[HSE03] rhombohedral Sb2SSeTe (R3m): calculated minimum direct energy gap = 0.910 eV
[HSE06] wurtzite CdTe (P63mc), (10-10) slab, 16.2 Å film: calculated minimum direct energy gap = 1.852 eV; vs experiment: CdTe (P63mc): band gap 1.47 eV (film, UV-Vis absorption)
[r2SCAN] monoclinic Ga2AlP2As (Cm), (010) slab, 7.8 Å film: calculated minimum direct energy gap = 1.648 eV
[WC] rock-salt PbTe (Fm-3m): calculated minimum direct energy gap = 0.727 eV; vs experiment: smallest direct gap 0.32 eV (rocksalt, 300 K)
[HSE06@PBE] AgNO2 (Imm2), sheet, 3 layers: calculated minimum direct energy gap = 2.940 eV
[WC] Y2Si2O7, (110) film, about 11 Å thick: calculated minimum direct energy gap = 4.223 eV
[PBE+D3(BJ)] monoclinic KSbS2 (C2/c): calculated minimum direct energy gap = 1.719 eV; vs experiment: band gap 1.67 eV (polycrystal, 300 K, database entry flagged as not calculated)
[HSE06@PBE] 2H beta-GaSe, 2D sheet, 2 layers: calculated minimum direct energy gap = 2.388 eV; vs experiment: bulk GaSe (P63/mmc): smallest direct gap 1.97 eV (powder, diffuse reflectance)
[PBEsol+D3(BJ)] β-InSe (P63/mmc), sheet, 1 layer: calculated minimum direct energy gap = 1.642 eV; vs experiment: InSe (P63/mmc): band gap 1.34 eV (as the energy of the lowest free exciton, at 17 K, by optical absorption, on a single crystal)
[PBEsol+D3] orthorhombic MgSn3O4 (Amm2), 2D sheet, 1 layer: calculated minimum direct energy gap = 2.745 eV
[LDA] SnPt2Se6 (C2/m), sheet, 1 layer: calculated minimum direct energy gap = 1.286 eV
[HSE06@PBE] trigonal ordered GaTe0.5Se0.5 (P3m1), 2D sheet, 3 layers: calculated minimum direct energy gap = 1.404 eV; vs experiment: GaTe0.5Se0.5 (alloy, monoclinic, C2/m): band gap 1.8 eV (nanostructure, photoluminescence)
[PBE] Th2S3-type Ti2O3 (Pnma) (remark: doubtful: the gap is so narrow that the bands may be crossed or inverted): calculated minimum direct energy gap = 0.209 eV
[HSE06] CdI2-type MgBr2 (P-3m1), sheet, 1 layer: calculated minimum direct energy gap = 6.061 eV; vs experiment: bulk MgBr2 (P-3m1): band gap 8.2 eV
[revPBE] Si (C2/m), (001) surface, 7.9 Å film, hydrogen-capped: calculated minimum direct energy gap = 1.293 eV; vs experiment: bulk Si (diamond, Fd-3m): smallest direct gap 3.3 eV (300 K)
[HSE06] CdO (F-43m), (110) surface, 7.1 Å film: calculated minimum direct energy gap = 1.741 eV; vs experiment: bulk CdO (Fm-3m): smallest direct gap 2.28 eV
[PBEsol] monoclinic LaYO3 (P21/m), (010) slab, 7.5 Å film: calculated minimum direct energy gap = 3.288 eV
[HSE06] 2H-WSSe (P63mc): calculated minimum direct energy gap = 2.120 eV; vs experiment: WSSe (alloy, P63/mmc): optical gap 1.77 eV (1 layer, micro-photoluminescence peak)
[BLYP] corundum-type Ga2O3, (0001) slab, 6.7 Å film: calculated minimum direct energy gap = 3.228 eV; vs experiment: bulk Ga2O3 (α (corundum), R-3c): smallest direct gap 5.3 eV
[HSE06] monoclinic BiPTa2O4S4 (Cm): calculated minimum direct energy gap = 3.188 eV
[PBE] monoclinic MgSiO3 (C2/m), (001) slab, 11.1 Å film: calculated minimum direct energy gap = 2.610 eV; vs experiment: bulk MgSiO3 (enstatite, Pbca): band gap 8.8 eV (300 K, normal-incidence specular reflectance)
[RPBE] orthorhombic ordered Sc0.6In0.4N (Immm), (010) slab, 9.1 Å film: calculated minimum direct energy gap = 1.027 eV
[r2SCAN+rVV10] rhombohedral SnBiSbTe4 (R3m): calculated minimum direct energy gap = 0.385 eV
[PBE+D3] trigonal ordered In0.5Ga0.5Se0.5Te0.5 (P3m1), 2D sheet, 1 layer: calculated minimum direct energy gap = 1.823 eV
[r2SCAN+rVV10] ordered Mg0.5Zn0.5O, (11-20) surface slab, about 8 Å thick ({110} on the underlying cubic axes), with Sn for the outermost Mg: calculated minimum direct energy gap = 2.291 eV
[PBE0@PBE] trigonal CdZrCSe (P3m1): calculated minimum direct energy gap = 2.314 eV
[LDA] rhombohedral ordered Sn0.5Ge0.5 (R-3m), (11-20) slab, 4.3 Å film, hydrogen-capped: calculated minimum direct energy gap = 1.777 eV
[PBE+D3] monoclinic Bi2InSbS6 (Cm), 2D sheet, 2 layers: calculated minimum direct energy gap = 1.019 eV
[PBEsol] tetragonal ordered Sc0.75In0.25N (P4/mmm), (110) slab, 11.3 Å film: calculated minimum direct energy gap = 0.840 eV
[HSE06@PBE] rhombohedral Sb2SeTe2 (R3m), 2D sheet, 2 layers: calculated minimum direct energy gap = 0.638 eV; vs experiment: bulk Sb2SeTe2 (alloy, R-3m): band gap 0.42 eV (98 K, FTIR)
[PBEsol+D3] rhombohedral ordered AlSe0.5S0.5 (R3m), 2D sheet, 2 layers: calculated minimum direct energy gap = 2.448 eV
[HSE06@PBE] monoclinic ordered Ga0.75Al0.25P0.25As0.75 (Cm), (010) slab, 9.9 Å film: calculated minimum direct energy gap = 1.810 eV